DFT results

According to PBEsol, a nitrogen dopant on an oxygen site (N_O) (3-fold site) in LaTi2BiO6 [R32] (1 of 18 replaced) has a substitution energy of 2.22 eV.
At the r2SCAN level, SnGe [F-43m] shows a density of states N(E) averaged over approximately E_F ± 0.4 eV of 0.032 states/eV per atom.
At the MS2 level, TaNb4N5 [P-6m2] (remark: doubtful: it includes the strain energy of another functional's geometry) shows a formation energy from the elements of -1.25 eV per atom.
At the PET-OMAD-S+D3(BJ) (machine-learned potential) level, a sheet of MgZnCl4 [C2/m] (1 layer) shows a formation energy from the elements of -1.54 eV per atom.
According to PBE+D3, a (0001)-oriented α-quartz silicon(IV) oxide surface [P3121] (9.1 Å thin film) has an ionization potential (IP) of 8.43 eV. In the lab, SiO2 (amorphous) shows an ionisation energy of 9.4 eV.
According to WC, a neutral native lithium interstitial (Li_i) in LiAlS2 (lithium aluminum disulfide) [P3m1] (36-atom host supercell) has a calculated largest energy gap near the Fermi level of 1.606 eV and a calculated electronic gap between occupied and empty levels of 0.000 eV.
According to PBEsol, a neutral titanium vacancy (V_Ti) in MgTi2O4 [I41/amd] (relative to the pure elements, supercell of 28 atoms) has an E_f of 1.91 eV.
According to PET-OMat-S (machine-learned potential), a (010)-oriented eta-AuSn4 surface [Ccce] (11.8 Å thin film) has a surface energy of 0.28 J m-2.
At the PBEsol level, the (11-20) face of Mo2N (dimolybdenum nitride) [R-3m] (5.8 Å thin film) shows a density of states N(E) averaged over approximately E_F ± 0.2 eV of 0.701 states/eV per atom.
According to PBE+D3(BJ), a 2D slab of InGa3Se4 [P21/m] (3L) (remark: doubtful) has a conduction band minimum below the vacuum level of 4.25 eV.
At the LDA level, Bi substituting for Sn in Au2AgSn [P-6m2] (1 in 8) shows a density of states N(E) averaged over approximately E_F ± 0.4 eV of 0.457 states/eV per atom.
According to r2SCAN, a neutral silver vacancy (V_Ag) (site 5 of 5) in Ag4In [P-6m2] (40-atom host supercell) (remark: doubtful) has a density of states N(E) averaged over approximately E_F ± 0.4 eV of 0.243 states/eV per atom.
At the PET-OMAD-S (machine-learned potential) level, zinc-blende aluminium nitride shows a formation energy from the elements of -1.47 eV per atom. Experiment gives AlN (hexagonal, P63mc) a formation enthalpy of -318 kJ/mol, or -1.648 eV/atom (298 K).
According to PBEsol, In5As3Sb2 [R3m] (remark: without LO-TO splitting) has a maximum zone-center phonon frequency (no LO-TO splitting) of 211 cm-1.
According to PBE0@PBE, a tellurium dopant on a bromine site (Te_Br) (site 2 of 4) in HfZrBr8 [P2] (1 of 32 replaced) (remark: doubtful) has a calculated largest energy gap near the Fermi level of 1.870 eV.
At the AM05 level, ZnB2CSi [Pmn21] (remark: doubtful: it includes the strain energy of another functional's geometry) shows a formation energy from the elements of 0.42 eV per atom.
According to EAM (force field), Pt2Au [C2/c] has a volume per atom of 15.6 Å3/atom.
At the r2SCAN+rVV10 level, a 2D slab of TaSnSe4 [P2/m] (2L) shows an electronic DOS g(E_F) of 0.423 states/eV per atom.
At the MACE-MPA-0+D3(BJ) (machine-learned potential) level, a neutral As-on-Sb antisite in In2AsSb [P3m1] (36-atom cell, from the pure elements) shows an E_f of -0.32 eV.
At the PBE+D3(BJ) level, a sheet of 6R-TaS2 [R3m] (4 layers) (remark: doubtful) shows a work function Φ of 5.91 eV. As measured, TaS2 (P63/mmc) has a work function of 5.6 eV.
At the PBEsol level, a (110)-oriented γ-nickel surface (7.3 Å thin film) shows a mean NN distance of 2.363 Å, a vertical distance between the film's topmost and bottommost nuclei of 5.924 Å and a shortest interatomic distance of 2.349 Å.
At the PBE level, a neutral iridium vacancy (V_Ir) in IrCo3Si4 [R3] (relative to the pure elements, supercell of 32 atoms) shows an E_f of 1.51 eV.
At the PBEsol level, a gold dopant on a cobalt site (Au_Co) in MnFeCo [I4mm] (11.1% Au doping) (remark: doubtful) shows a density of states N(E) averaged over approximately E_F ± 0.4 eV of 1.394 states/eV per atom, a spin polarisation near the Fermi level of -14.07 %, a M_tot per cell of 8.363 μB and a largest on-site spin moment of 1.704 μB.
According to PBEsol, Cs2NiF6 (caesium hexafluoronickelate(IV)) [Fm-3m] has a lattice parameter a of 8.827 Å, a density ρ of 4.235 g cm⁻³, a mean NN distance of 2.093 Å and a shortest interatomic distance of 1.792 Å. As measured, Cs2NiF6 (Fm-3m) has a = 8.92 Å (cubic).